{"formula": "Co2Re5", "sg": "No. 166", "xc": "r2SCAN, harmonic", "r2SCAN frequency of the lowest optical mode at Γ (negative values denote imaginary frequencies) [cm-1]": 81, "highest zone-centre mode frequency from r²SCAN, neglecting LO–TO splitting [cm-1]": 224, "lowest r2SCAN vibrational frequency among modes that double the unit cell (negative for an imaginary mode) [cm-1]": -56, "frequency of the leading phonon instability in r²SCAN (negative, 0 if no mode is unstable) [cm-1]": -56, "phonon cutoff frequency from r2SCAN [cm-1]": 237}
{"formula": "YF3", "sg": "No. 165", "xc": "r2SCAN+rVV10", "formation energy from the elements [eV atom⁻¹]": -4.52, "expt.": "YF3 (Pnma): formation enthalpy = -1718.8 kJ/mol (298 K)"}
{"formula": "NaSbBr4", "sg": "No. 15", "xc": "r2SCAN+rVV10", "formation energy from the elements [eV atom⁻¹]": -1.03}
{"formula": "AlInZnO4", "sg": "No. 160", "case": "(10-11) surface", "xc": "DFT (r2SCAN)", "remark": "may be polar", "specific surface energy [J/m²]": 1.19}
{"formula": "NiRu", "sg": "P4/mmm", "xc": "DFT (r2SCAN)", "lowest energy change on exchanging the positions of two dissimilar atoms [eV]": -0.16}
{"formula": "CdMg7", "sg": "No. 187", "xc": "DFT (r2SCAN)", "elongation of the equilibrium crystal habit": 1, "ECS flatness": 1.08, "Wulff area fraction of the main facet family [%]": 42, "mean surface energy of the equilibrium morphology [J/m²]": 0.68, "formation energy E_f of 5 nm NPs [eV atom⁻¹]": 0.093, "ECS sphericity": 0.93}
{"formula": "Co3Ge4", "sg": "No. 12", "xc": "DFT (r2SCAN)", "lowest energy change on exchanging the positions of two dissimilar atoms [eV]": 1.64}
{"formula": "ScAgSr2O4", "sg": "No. 14", "xc": "G₀W₀@r2SCAN (with r2SCAN's spin-orbit coupling added)", "calculated lowest direct energy gap at the G0W0 level including spin–orbit interaction [eV]": 3.65, "lowest direct bandgap relative to the fundamental bandgap (one-shot GW with spin-orbit interaction) [eV]": 0.29}
{"formula": "Pd4GeAs3", "sg": "No. 6", "case": "(011) surface", "xc": "the study of adsorption in HSE06+D4 (starting from r2SCAN's structures)", "remark": "on one of two sides that nearly tie", "HSE06-D4 adsorption energy of CO [eV]": -0.57, "HSE06+D4 adsorption energy difference ΔE_H* − ΔE_CO* [eV]": 0.43}
{"formula": "Ir7WN16", "sg": "P1", "xc": "DFT (r2SCAN)", "formation energy from the elements [eV atom⁻¹]": 0.31}
{"formula": "GaCuTeS", "sg": "No. 24", "case": "(102) surface", "xc": "DFT (r2SCAN)", "remark": "on (102), C next to Ga, H to Ga and S", "r2SCAN E_act for surface dissociation of CH4 (gas-phase initial state) [eV]": 1.682, "E_a(CH4* dissociation, r2SCAN) [eV]": 1.77, "r2SCAN transition-state energy for CH4 dissociation [eV]": 1.68}
{"formula": "Nb3Al", "sg": "P63/mmc", "case": "(10-10) surface", "xc": "DFT (r2SCAN)", "specific surface energy [J/m²]": 1.75}
{"formula": "W7MnSi16O48", "sg": "No. 5", "xc": "r2SCAN+U", "site magnetic moment (max.) [Bohr magnetons]": 4.04, "spontaneous magnetization [T]": 0.22, "energy by which FM order is favored over the best competing order [meV per magnetic atom]": 1}
{"formula": "WNiO4", "sg": "No. 13", "xc": "r2SCAN+U", "calculated direct gap E_g^dir [eV]": 3.29, "expt.": "WNiO4 (P2/c): smallest direct gap = 3.0 eV (nanostructure, UV-Vis-NIR absorbance)"}
{"formula": "Au2BaGeSe4", "sg": "No. 20", "xc": "hybrid DFT (HSE06)", "calculated direct gap E_g^dir [eV]": 1.30, "calculated E_gap with SO coupling [eV]": 1.25}
{"formula": "Zn4TeSe3", "sg": "No. 215", "case": "(110) surface", "xc": "r2SCAN+rVV10", "specific surface energy [J/m²]": 0.50}
{"formula": "BaSiTeO6", "sg": "No. 149", "xc": "r2SCAN for the defects, against the other code's G0W0 band edges", "p-type Fermi-level pinning energy relative to the G₀W₀ valence band maximum [eV]": 3.09, "n-type doping limit below the G0W0 CBM [eV]": 1.20}
{"formula": "ilmenite-type ZnSiO3", "sg": "No. 148", "xc": "hybrid DFT (HSE06)", "calculated E_g [eV]": 5.94}
{"formula": "Bi2LaO4I", "sg": "No. 123", "xc": "hybrid DFT (HSE06)", "calculated E_g [eV]": 1.99}
{"formula": "scheelite-type BaMoO4", "sg": "I41/a", "xc": "DFT (r2SCAN)", "formation energy from the elements [eV atom⁻¹]": -2.77, "expt.": "formation enthalpy = -373.8 kcal/mol (298 K)"}
{"formula": "Sc3PN", "sg": "No. 62", "xc": "DFT (r2SCAN)", "volume [Å^3/atom]": 15.8}
{"formula": "Au4Rh", "sg": "No. 87", "xc": "r2SCAN+rVV10", "modulus of rigidity (G) [GPa]": 39, "tensile modulus [GPa]": 110}
{"formula": "CaAs2P", "sg": "No. 12", "xc": "r2SCAN+rVV10", "net spin moment [μ_B/atom]": 0.00}
{"formula": "inverse trirutile Cr2WO6", "sg": "P42/mnm", "case": "(110) surface, atoms: relaxed in HSE06, against: GaAs", "xc": "HSE06, as a correction to r2SCAN", "HSE06-calculated ionization energy (IE) [eV]": 7.95, "HSE06 electron affinity [eV]": 5.13}